Calculated properties

According to HSE, cubic NbCoCu₄ intermetallic (F-43m) (constrained to the NbIrCu₄ lattice) has a calculated band gap E_g of 0.00 eV. According to HSE, tetragonal AlNaSiS₄ (I-4) has a calculated band gap E_g of 5.16 eV. According to PBEsol+SOC, tetragonal chromium hafnium fluoride (CrHfF₆) (I4/mmm) (ferromagnetic order) (remark: doubtful: the gap is so narrow that the bands may be crossed or inverted) has a calculated band gap E_g of 0.06 eV. According to HSE, D024 Pd₃Hf (P6₃/mmc) has a calculated band gap E_g of 0.00 eV. According to HSE06+D3, orthorhombic C₂N₂Te₂ (P2₁2₁2₁) (under 4 GPa pressure) has a calculated band gap E_g of 2.64 eV. At the HSE level, rhombohedral cesium bismuth telluride (CsBiTe₂) (R3m) shows a calculated band gap E_g of 1.54 eV. According to r2SCAN+D4, 27H-SiC (P3m1) (+1% uniaxial strain along [11-20]) has a calculated band gap E_g of 2.22 eV. In the lab, unstrained SiC (phase not stated) shows a band gap of 2.86 eV (298 K, one of two polymorphs). According to revM06, orthorhombic SeO₂ (Fdd2) has a calculated band gap E_g of 5.76 eV. According to rVV10, monoclinic ordered Hf₀.₅Ti₀.₅SeTe (Cm) has a calculated band gap E_g of 0.00 eV. At the SCAN+rVV10 level, cubic zinc arsenide (ZnAs₂) (Pa-3) shows a calculated band gap E_g of 0.00 eV. In the lab, ZnAs2 (P21/c) shows a band gap of 0.92 eV. According to DD-RSH-CAM, alpha-CO (under 1 GPa pressure) has a calculated band gap E_g of 12.16 eV. According to r2SCAN+rVV10, tetragonal ordered Mg₀.₂₅Cd₀.₆₂₅Zn₀.₁₂₅O (P4mm) has a calculated band gap E_g of 0.00 eV. According to MS0, CoPdPt (Imm2) has a calculated band gap E_g of 0.00 eV. According to optPBE-vdW, PbGe9 (I-4m2) (+1% biaxial strain in the (100) plane) has a calculated band gap E_g of 0.00 eV. According to GW (G₀W₀@r2SCAN), monoclinic Li₃SbO₄ (C2/m) has a calculated band gap E_g of 5.14 eV. According to HSE, monoclinic cadmium tin zinc oxide (Cd₂SnZnO₄) (P2/m) (under 16 GPa pressure) has a calculated band gap E_g of 0.00 eV. At the LDA (VWN) level, monoclinic tantalum tin sulfide (TaSn₂S₆) (C2/m) shows a calculated band gap E_g of 0.00 eV. At the GGA-PBEsol level, orthorhombic Ni₃Fe intermetallic (Pmmn) (under biaxial strain of -2% in the (001) plane) shows a calculated band gap E_g of 0.00 eV. At the HSE level, K2Sn4SeS7 (P1) shows a calculated band gap E_g of 2.57 eV. According to WC, monoclinic Ni₃Pd₂CuSn₂ intermetallic (Pm) (constrained to the Ni₃Au₂CuSn₂ lattice) has a calculated band gap E_g of 0.00 eV. At the GGA-PBEsol level, monoclinic Ba₂SiO₂S₂ (P2₁/m) shows a calculated band gap E_g of 3.05 eV. According to SOGGA11, tetragonal Mn₅ZnGa₄ intermetallic (P4/mmm) (under biaxial strain of +1.6% in the (001) plane) has a calculated band gap E_g of 0.00 eV. At the HSE level, triclinic GaAl₅N₅As (P1) (under biaxial strain of +2.4% in the (001) plane) shows a calculated band gap E_g of 1.64 eV. According to mBJ, monoclinic tantalum oxide (Ta₂O₅) (C2/m) has a calculated band gap E_g of 4.64 eV. Experiment gives Ta2O5 (phase not stated) a band gap of 4.0 eV. At the LDA level, a two-dimensional crystal of ordered HfS₀.₅Se₁.₅ shows a calculated band gap E_g of 0.58 eV. According to MVS, tetragonal AgBaAsS₄ (I-4) has a calculated band gap E_g of 2.44 eV. At the HSE level, cubic CaPd₅ intermetallic (F-43m) shows a calculated band gap E_g of 0.00 eV. At the HSE level, hexagonal sodium tantalum oxide (NaTaO₂) (P6₃/mmc) shows a calculated band gap E_g of 2.33 eV. According to HSE, tetragonal MgZrIrRh intermetallic (P-42m) has a calculated band gap E_g of 0.00 eV. According to HSE, trigonal neodymium aluminum silicide (NdAlSi₂) (P-3m1) has a calculated band gap E_g of 0.00 eV. According to HSE, Ba2BiTaO6 (C2/m) (+3% biaxial strain in the (010) plane) has a calculated band gap E_g of 3.45 eV. When Ba2BiTaO6 (R-3) is measured, the band gap is 3.2 eV (film, 40 nm, optical absorption). At the r²SCAN level, triclinic ordered Mg₀.₂₅Cd₀.₂₅Hg₀.₅Se (P-1) (under biaxial strain of -1.2% in the (010) plane) shows a calculated band gap E_g of 1.60 eV.